Simulation summary

Formula  Symmetry  Case  Method  Remark  Result  observed
Rh2Pt  I4/mmm  (100) surface, 8.1 Å film  LDA  -  D(E) averaged from about 0.2 eV below to about 0.2 eV above E$_{F}$ 1.877 states/eV per atom  -
ScIrCoIn  F-43m  (110) surface, 4.4 Å film  r2SCAN+rVV10  doubtful  D(E) averaged from about 0.2 eV below to about 0.2 eV above E$_{F}$ 0.580 states/eV per atom  -
ScGeTe  P4/nmm  -  r²SCAN  -  D(E) averaged from about 0.2 eV below to about 0.2 eV above E$_{F}$ 0.438 states/eV per atom  -
NiSe  P$\bar{3}$m1  two-dimensional structure, 4L  r²SCAN  -  D(E) averaged from about 0.2 eV below to about 0.2 eV above E$_{F}$ 0.838 states/eV per atom  -
Ir$_{4}$Al  I4/m  (1 0 1) facet, 9.7 Å thick film  r2SCAN+SOC  -  D(E) averaged from about 0.2 eV below to about 0.2 eV above E$_{F}$ 0.840 states/eV per atom  -
HfTi$_{2}$Al$_{4}$  I4/mmm  (1 0 1) facet, 12.4 Å thick film  r²SCAN  -  D(E) averaged from about 0.2 eV below to about 0.2 eV above E$_{F}$ 0.818 states/eV per atom  -
CaIr$_{2}$B$_{2}$  Fddd  (0 1 0) facet, 9.2 Å thick film  LDA  -  D(E) averaged from about 0.2 eV below to about 0.2 eV above E$_{F}$ 0.413 states/eV per atom  -
hexagonal close-packed Ru  -  (10$\bar{1}$1) facet, 10.2 Å thick film  HSEsol  -  D(E) averaged from about 0.2 eV below to about 0.2 eV above E$_{F}$ 0.790 states/eV per atom  -
TiMn$_{2}$Sb  Fm$\bar{3}$m  (1 1 0) facet, 8.5 Å thick film  r²SCAN  doubtful  D(E) averaged from about 0.2 eV below to about 0.2 eV above E$_{F}$ 0.467 states/eV per atom; spin polarisation near the Fermi level -15.46 %; largest local spin magnetic moment μ$_{spin}$ 3.880 μB  -
MoCu$_{4}$  I4/mmm  (1 1 0) facet, 7.2 Å thick film  PBEsol  -  D(E) averaged from about 0.2 eV below to about 0.2 eV above E$_{F}$ 0.614 states/eV per atom  -
La2NiGa6  Fm-3m  -  LDA  -  D(E) averaged from about 0.2 eV below to about 0.2 eV above E$_{F}$ 0.304 states/eV per atom  -
Au$_{4}$Ag$_{3}$In$_{2}$  C2/m  (0 0 1) facet, 8.4 Å thick film  LDA  -  D(E) averaged from about 0.2 eV below to about 0.2 eV above E$_{F}$ 0.371 states/eV per atom  -
MgTaPt$_{2}$  -  (110) slab, thickness ~12 Å, In replacing the outermost Mg atoms  HSE06  doubtful  D(E) averaged from about 0.2 eV below to about 0.2 eV above E$_{F}$ 0.378 states/eV per atom  -
Sc5CN4  I4/m  (100) surface, 10.7 Å film  optB88-vdW  -  D(E) averaged from about 0.2 eV below to about 0.2 eV above E$_{F}$ 0.320 states/eV per atom  -
Ru$_{3}$B  Cmcm  (1 1 0) facet, 5.3 Å thick film  HSE06  -  D(E) averaged from about 0.2 eV below to about 0.2 eV above E$_{F}$ 0.596 states/eV per atom  -
Rh$_{2}$PtIn  I4/mmm  (1 0 0) facet, 6.0 Å thick film  PBEsol  -  D(E) averaged from about 0.2 eV below to about 0.2 eV above E$_{F}$ 1.266 states/eV per atom  -
CuSn4  P4/nbm  (101) surface, 6.4 Å film  r2SCAN+SOC  -  D(E) averaged from about 0.2 eV below to about 0.2 eV above E$_{F}$ 0.420 states/eV per atom  -
SrMgPd$_{4}$Sn$_{2}$  R$\bar{3}$m  (11$\bar{2}$0) facet, 6.8 Å thick film  r2SCAN+D3(BJ)-ATM  doubtful  D(E) averaged from about 0.2 eV below to about 0.2 eV above E$_{F}$ 0.413 states/eV per atom  -
TiAuAl  P$\bar{6}$m2  (11$\bar{2}$0) facet, 8.7 Å thick film  rev-vdW-DF2  -  D(E) averaged from about 0.2 eV below to about 0.2 eV above E$_{F}$ 1.160 states/eV per atom  -
Sr2InAs2  Cmc21  (100) surface, 6.5 Å film  r²SCAN  -  D(E) averaged from about 0.2 eV below to about 0.2 eV above E$_{F}$ 0.275 states/eV per atom  -
TaRh$_{2}$Al  -  (110) slab, thickness ~10 Å, In replacing the outermost Al atoms  PBEsol  doubtful  D(E) averaged from about 0.2 eV below to about 0.2 eV above E$_{F}$ 0.707 states/eV per atom  -
FeB  Cmcm  -  r²SCAN  -  D(E) averaged from about 0.2 eV below to about 0.2 eV above E$_{F}$ 0.530 states/eV per atom; avg. Fermi velocity v$_{F}$ 3.733 10⁵ m/s; spin polarisation near the Fermi level -46.44 %; largest local spin magnetic moment μ$_{spin}$ 1.850 μB  FeB (Pnma): ordered moment 1.1 μB (for Fe, 4 K, magnetisation)
Au$_{3}$SbBi$_{2}$  -  (100) slab, film thickness ca. 14 Å, Miller–Bravais indices {11-20} in the underlying hexagonal lattice  optB88-vdW  -  D(E) averaged from about 0.2 eV below to about 0.2 eV above E$_{F}$ 0.435 states/eV per atom  -
FeRhPdZn  F$\bar{4}$3m  -  PBEsol  -  D(E) averaged from about 0.2 eV below to about 0.2 eV above E$_{F}$ 0.790 states/eV per atom; avg. Fermi velocity v$_{F}$ 2.509 10⁵ m/s; spin polarisation near the Fermi level -78.75 %; arithmetic mean of the Voigt and Reuss shear moduli 35.27 GPa; isotropic Young's modulus in the Voigt–Reuss–Hill (VRH) scheme 99.87 GPa; single-crystal elastic constant C11 200.1 GPa  -